Within PBE, MnAuP (space group No. 189) is found to have a net spin moment of 1.3 μB per atom. Within PW91, argutite (germania) is found to have a calculated bandgap of 0.6 eV. When it is measured, the band gap is 4.68 eV (rutile, 10 K, optical absorption). ordered Mg₀.₂Hg₀.₄Zn₀.₄O (space group No. 12) was studied in MACE-MPA-0 (machine-learned potential), where its enthalpy of formation equals -1.2 eV per atom. Within PBE, ordered Ge₀.₄Si₀.₆ (space group No. 8) is found to have an electron band mass of 0.23 m0.